Compound & Space group & Case & Theory & Remark & Result & lab value \\
\hline
γ-Ge$_3$N$_4$ & #227 & - & MACE-MPA-0 (machine-learned potential) & - & formation energy 0.02 eV/atom & Ge3N4 (phase not stated): formation enthalpy = -65.3 kJ/mol (298 K) \\
cubic CdSe(110) surface & #216 & 10.7 Å film & hybrid DFT (HSE06) & - & ionization potential 6.22 eV & CdSe (phase not stated): ionisation energy = 6.62 eV (single crystal, (110) face, 1x1 surface) \\
AgCuIn2S4 & I-4 & (100) surface, 14.0 Å film & hybrid DFT (HSE06) & - & calculated smallest direct gap 1.863 eV & - \\
SnCdRh$_2$(110) surface & #225 & 9.0 Å film & DFT-PBEsol & doubtful & density of states within about 0.2 eV of the Fermi level 0.474 states/eV per atom & - \\
Mg3CdH8 & Cmmm & - & HSE06@PBE & - & calculated band gap 3.37 eV & - \\
MoCo3 & Pm-3m & (111) surface, 8.2 Å film & DFT-PBEsol & - & density of states within about 0.2 eV of the Fermi level 1.220 states/eV per atom; spin polarisation near the Fermi level -25.89 %; largest spin moment on one atom 0.544 μB & - \\
In2SnSiO7 & Cm & - & SevenNet-l3i5 (machine-learned potential) & - & volume 13.8 Å³/atom & - \\
V$_2$NiO$_6$ & #12 & - & DFT (LDA) & doubtful & electron effective mass 3.47 m_e & - \\
RuCoZnGe & F-43m & (110) surface, 8.2 Å film & MACE-MPA-0 (machine-learned potential) & - & surface energy 1.39 J/m2 & - \\
L12 Au$_3$Li(111) surface & - & 9.2 Å film & DFT-PBEsol & - & work function 4.66 eV & - \\
HfZrO4 & Pmmn & (010) surface, 3.6 Å film & revPBE & doubtful: it includes the strain energy of another functional's geometry & surface energy 0.64 J/m2 & - \\
Cd6SeSTe4 & #8 & - & DFT-PBE & - & formation energy -0.49 eV/atom & - \\
Cr$_4$CdZnS$_8$ & #216 & - & PET-OMat-S (machine-learned potential) & - & energy of mixing from ZnCr2S4 and CdCr2S4 in the Fd-3m structure 6.865 meV/atom & - \\
hexagonal NbSi$_2$ & - & As$_{\mathrm{Si}}$ center, 16.7% As & optB88-vdW & - & density of states within about 0.4 eV of the Fermi level 0.320 states/eV per atom & - \\
beta-TaNO(001) surface & - & 7.7 Å film & DFT-PBEsol & - & electron affinity 5.13 eV & - \\
thortveitite-type Sc$_2$Si$_2$O$_7$ & - & - & PW91 & - & formation energy -3.34 eV/atom & - \\
PbSi$_2$Ge$_3$ & #156 & neutral Ge$_{\mathrm{i}}$ center, 24-atom cell & DFT (r2SCAN) & - & density of states within about 0.4 eV of the Fermi level 0.178 states/eV per atom & - \\
ordered Ga$_{0.4}$Al$_{0.6}$As(11-20) surface & #160 & 6.1 Å film & PET-MAD-S 1.6+D3(BJ) (machine-learned potential) & - & surface energy 0.97 J/m2 & - \\
B19 PtTi(001) surface & - & 4.8 Å film & DFT-PBEsol & - & density of states within about 0.2 eV of the Fermi level 0.839 states/eV per atom & - \\
Rh$_5$Y & #191 & - & DFT-PBEsol & - & formation energy -0.26 eV/atom & - \\
FeLiO$_2$(001) surface & #141 & 6.1 Å film & CHGNet 0.3.0 (machine-learned potential) & - & surface energy 0.61 J/m2 & - \\
Nb2Mo3 & C2/m & (100) surface, 13.0 Å film & DFT (LDA) & - & density of states within about 0.2 eV of the Fermi level 0.749 states/eV per atom & - \\
KBiS2 & R-3m & - & MACE-MPA-0 (machine-learned potential) & - & highest zone-centre vibration of the computed cell 237.0 cm⁻¹ & - \\
Si(110) surface & - & 3.8 Å film, hydrogen-capped & DFT-PBEsol & - & calculated band gap 2.05 eV & bulk Si (cubic, Fd-3m): band gap = 1.09 eV (300 K) \\
rhombohedral Sb(0001) surface & #166 & 14.7 Å film & rSCAN & doubtful & density of states within about 0.2 eV of the Fermi level 0.095 states/eV per atom & - \\
PtZrS$_2$Se$_2$ & - & I$_{\mathrm{S}}$ center (next to 1 Pt and 2 Zr) in a sheet, 12.5% I & HSEsol & doubtful & calculated widest gap near the Fermi level 0.841 eV & - \\
GaS & #166 & neutral V$_{\mathrm{S}}$ center, 28-atom cell & PBE0@PBE & - & calculated widest gap near the Fermi level 2.188 eV; calculated gap between filled and empty levels 2.188 eV & GaS (3-layer polytype, R-3m): band gap = 2.55 eV (film, room-temperature photoluminescence) \\
zincblende CdS(110) surface & #216 & 6.2 Å film & HSE06@PBE & - & calculated smallest direct gap 2.633 eV & bulk CdS (zincblende, F-43m): band gap = 2.4 eV (300 K, direct) \\
InGaN2 & P3m1 & - & PET-OMAD-S (machine-learned potential) & - & volume 13.4 Å³/atom & - \\
NaTh3 & Pm-3m & - & DFT (r2SCAN) & doubtful & mean Fermi velocity 3.659 10⁵ m/s & - \\
W2SSe3 & C2/m & sheet, 2 layers & DFT (LDA) & - & calculated band gap 1.36 eV & - \\
CoNi6 & C2/m & (100) surface, 9.9 Å film & DFT (r2SCAN) & - & magnetic moment 0.89 μB/atom & - \\